DFT results

GeSi5N8 (space group Pm, #6) (+2% (001) biaxial strain, out-of-plane dimension fixed) was studied in HSE06@PBE, where its calculated Eg^dir equals 5.433 eV.

Within GW (G₀W₀@PBE), LaYS3 (space group P3m1, #156) (uniaxial [11-20] strain of +0.5%) is found to have a calculated Eg^dir of 3.084 eV. In experiments on unstrained LaYS3 (P21/m), the band gap is 2.0 eV (at an unstated temperature).

SnNCl (space group P3m1, #156) was studied in GLLB-SC, where its calculated Eg^dir equals 2.232 eV.

HfZr2SiO8 (space group C2/m) was studied in HSE06, where its calculated Eg^dir equals 4.118 eV.

ScVAs2Br2 (space group Pm, #6) was studied in GW (G₀W₀@PBE), where its calculated Eg^dir equals 1.011 eV.

Within rev-vdW-DF2, SrBa2F6 (space group P-3m1) (+2.25% shear strain between [0001] and [11-20]) is found to have a calculated Eg^dir of 6.585 eV.

Within rev-vdW-DF2, ZnPbO2 (space group P4mm, #99) (uniaxial [100] strain of +2%) is found to have a calculated Eg^dir of 1.912 eV.

WMoO6 (space group P4mm, #99) (+2% (001) biaxial strain, out-of-plane dimension fixed) was studied in HSE06@PBE, where its calculated Eg^dir equals 1.772 eV.